Calculated properties

| Crystal | Space group | Case | Method | Remark | Result | observed |
|---|---|---|---|---|---|---|
| Co | - | (0001) slab, t ≈ 12 Å, outermost Co atoms replaced with Pd | DFT (PBEsol) | - | electronic density of states near the Fermi level (within about 0.2 eV) 0.883 states/eV per atom; spin polarization near the Fermi level -57.30 %; largest on-site spin moment 1.779 Bohr magnetons | - |
| SnSi<sub>2</sub>Ge<sub>3</sub> | #156 | Al<sub>Sn</sub> defect, 1/4 substitution | PET-OMat-S (machine-learned potential) | - | substitutional energy -0.3 eV | - |
| CsRbGa<sub>2</sub>S<sub>4</sub> | #5 | - | PBE+D3 | - | mean atomic volume 31 Å3/atom | - |
| Pb4HfSnSb2O13 | Cm | - | SevenNet-l3i5 (machine-learned potential) | - | B<sub>0</sub> 127 GPa | - |
| GaAlN<sub>2</sub> (010) surface | #26 | 10.9-Å-thick slab | PET-MAD-S 1.6 (machine-learned potential) | - | γ<sub>surf</sub> 1.9 J/m2 | - |
| Sc<sub>3</sub>Ga<sub>2</sub>Al<sub>3</sub>N<sub>8</sub> | #6 | - | r2SCAN meta-GGA | - | average distance between Ga and its 4 nearest neighbours 1.976 Å | - |
| Ru5Si3 | Pbam | neutral Ru vacancy (next to 8 Ru and 6 Si), 32-atom cell, Si-rich | PET-OMat-S (machine-learned potential) | - | E<sub>form</sub> 1.3 eV | - |
| CoAl<sub>2</sub> | #164 | - | PET-OMat-S (machine-learned potential) | - | elastic modulus C<sub>44</sub> 47.53 GPa | - |
| In<sub>5</sub>P<sub>4</sub>As | #44 | - | SevenNet-0 (machine-learned potential) | - | frequency of the lowest Γ-point optical mode (negative values denote imaginary frequencies) 54.89 cm⁻¹ | - |
| Pb2SeTe | R-3m | (11-20) surface, 4.5 Å film | DFT-LDA | - | conduction band minimum below the vacuum level 3.8 eV | - |
| PtNiGa<sub>2</sub> (110) surface | #123 | 8.5-Å-thick slab | DFT-LDA | doubtful | electronic density of states near the Fermi level (within about 0.2 eV) 0.490 states/eV per atom | - |
| FeCoNi | #107 | Co<sub>Fe</sub> (q = 0) defect, 27-atom supercell | DFT (PBEsol) | - | average outward movement of the atoms coordinating the defect site -0.012 Å; maximum host-atom displacement 0.027 Å | - |
| HfZr2TaS8 | - | Lu substituting for Zr (site 1 of 2) in a sheet, 1 in 4 | DFT (PBE) | - | vacuum work function 5.3 eV | - |
| SnMgO<sub>2</sub> | #39 | atomically thin sheet, 2-layer-thick film | rev-vdW-DF2 | - | cleavage energy 0.4 J/m2 | - |
| Ga<sub>2</sub>AlSb<sub>3</sub> (11-20) surface | #156 | 4.4-Å-thick slab | r2SCAN meta-GGA | - | conduction band minimum below the vacuum level 3.8 eV | - |
| KNa2AuO2 | Pnnm | - | DFT (PBE) | - | lattice constant a 5.544 Å; cell length b 10.28 Å; c lattice constant 3.974 Å | a = 5.472, b = 10.256, c = 4 Å (diffraction, on the paper's own axes) |
| B2NP | R3m | (11-20) surface, 7.2 Å film | r2SCAN meta-GGA | - | mean nearest-neighbour distance 1.632 Å; height difference between the highest and lowest nuclei in the film 6.608 Å; minimum interatomic distance 1.476 Å | - |
| Li<sub>2</sub>ScBiS<sub>4</sub> (010) surface | #12 | 3.8-Å-thick slab | SCAN | - | computed smallest valence-to-conduction band gap at the same k-point 3.131 eV | - |
| InS | - | atomically thin sheet | r2SCAN+D3(BJ) | - | ionization potential 6.6 eV | - |
| t-HfO<sub>2</sub> (100) surface | - | 7.2-Å-thick slab | MACE-MPA-0 (machine-learned potential) | - | γ<sub>surf</sub> 1.0 J/m2 | - |
| SnCuS<sub>2</sub> | #99 | atomically thin sheet, 2-layer-thick film | DFT-LDA | doubtful: the k-mesh, or the interpolation on it, may be too coarse | electronic density of states near the Fermi level (within about 0.2 eV) 0.394 states/eV per atom | - |
| Zr<sub>2</sub>TaNbN<sub>4</sub> | #25 | - | r2SCAN meta-GGA | - | lattice constant a 3.065 Å; cell length b 5.533 Å; c lattice constant 5.332 Å | - |
| Cd<sub>2</sub>Bi<sub>2</sub>S<sub>4</sub>IBr | #8 | - | DFT-LDA | doubtful: it includes the strain energy of another functional's geometry | formation energy -0.7 eV/atom | - |
| tetragonal CuI | - | atomically thin sheet, 2-layer-thick film | PBE+D3(BJ) | - | cleavage energy 0.4 J/m2 | - |